Calculated properties

tetradymite-type Sb2Te2Se (space group R-3m); HSE06+D3; calculated Eg: 0.3 eV; vs experiment: band gap = 0.34 eV (296 K, optical transmission)
SrSmAl3O7 (space group Cmm2); r2SCAN; mass density: 4.53 g/cm³; signed distance to the hull of all other phases (positive above): 10 meV per atom